| Formula | Symmetry | Case | Method | Remark | Result | experimental value |
|---|---|---|---|---|---|---|
| AgAlOSe | Pmm2, orthorhombic | - | PBE+D3(BJ) | - | ΔE_f -0.75 eV per atom | - |
| L12 LaSn₃ | Pm-3m, cubic | - | PET-OMAD-S (machine-learned potential) | - | incompressibility 58 GPa | bulk modulus = 51.5 GPa (295 K, from elastic constants of the neutron phonon dispersion) |
| WMoCSi | P3m1, trigonal | - | PBEsol | - | elastic stiffness c13 195.8 GPa; elastic stiffness c33 568.8 GPa; elastic stiffness c44 225.3 GPa; Poisson's ratio ν_H in the Hill approximation 0.252; aggregate compressional wave velocity V_P 6.925 km s⁻¹; polycrystalline transverse sound velocity 3.990 km s⁻¹ | - |
| PbPt3S4Se4 | P2/m | - | rVV10 | - | V/N 21.8 Å³ per atom | - |
| ordered Hf₀.₅Zr₀.₅O₂ | P-4m2, tetragonal | at 16 GPa | HSE06@PBE | - | calculated min. direct gap 6.340 eV | - |
| VNbCN | Pmm2, orthorhombic | - | LDA | - | ΔE_f -0.87 eV per atom | - |
| HfVO₄ | P2₁, monoclinic | no spin | PBEsol | - | ΔE with respect to the FM-initialized state 148.4 meV per V atom | - |
| NbTi3O8 | P63mc | - | r2SCAN | - | calculated bandgap 0.00 eV | - |
| ordered YTa₀.₅Nb₀.₅O₄ | C2, monoclinic | - | PBE | - | a 7.069 Å; b 11.08 Å; c 5.106 Å; mass density 6.391 g/cm3; average distance from each atom to its closest neighbor 1.968 Å; angle between the a and c axes of the conventional cell 131.1 degrees | - |
| zinc-blende ZnS | F-43m | - | LDA | - | V/N 18.7 Å³ per atom | volume = 19.09 Å³/atom (diffraction) |
| Li₈HfO₆ | R-3, rhombohedral | - | PBE | doubtful | CBM effective mass 1.52 m_e | - |
| ordered Mg₀.₅Zn₀.₅O | P3m1, trigonal | at 5 GPa | PBE | - | calculated bandgap 1.93 eV | Mg0.5Zn0.5O (alloy, P63mc): band gap = 4.5 eV (film) |